First-principles data

PbGeO3 in Cm, -2% uniaxial strain along [100] | LDA | atomic volume: 14.1 Å³ per atom; vs experiment: unstrained PbGeO3 (R-3): volume 17.08 Å³/atom (293 K, diffraction)
Tl2YAuCl6 in Fm-3m | PET-MAD-S 1.6 (machine-learned potential) | atomic volume: 29.9 Å³ per atom
tetragonal NbP in I41md, pressure: 6 GPa | PET-OMAD-S+D3(BJ) (machine-learned potential) | atomic volume: 14.6 Å³ per atom
CuAl2-type CuIn2 in I4/mcm | SevenNet-0 (machine-learned potential) | atomic volume: 20.4 Å³ per atom
tetragonal KCuF2 in P4/mmm | PBE+D3(BJ) | atomic volume: 15.3 Å³ per atom
tetragonal Nb2S5 in I4/mmm, pressure: 6 GPa | GFN1-xTB (tight binding) | atomic volume: 21.2 Å³ per atom
tetragonal PbCdGeS4 in I-4, +1.2% (001) biaxial strain | PBEsol | atomic volume: 27.2 Å³ per atom
monoclinic Ni4B3, +2% (001) biaxial strain | PBE | atomic volume: 8.7 Å³ per atom; vs experiment: unstrained Ni4B3 (C2/c): volume 8.52 Å³/atom (diffraction)
orthorhombic ZrGe2SiO8 in Imm2 | rigid-ion Morse (force field) | atomic volume: 10.0 Å³ per atom
α-cristobalite SiO2 in P41212 | rigid-ion Morse (force field) | atomic volume: 13.3 Å³ per atom; vs experiment: volume 14.27 Å³/atom (296 K, diffraction)
orthorhombic SnPbO3 in Amm2, -1.2% (001) biaxial strain | LDA | atomic volume: 13.1 Å³ per atom; vs experiment: unstrained SnPbO3 (Fd-3m): volume 15.39 Å³/atom (diffraction)
monoclinic Y2Sc2GaN5 in C2/m | PBEsol | atomic volume: 12.2 Å³ per atom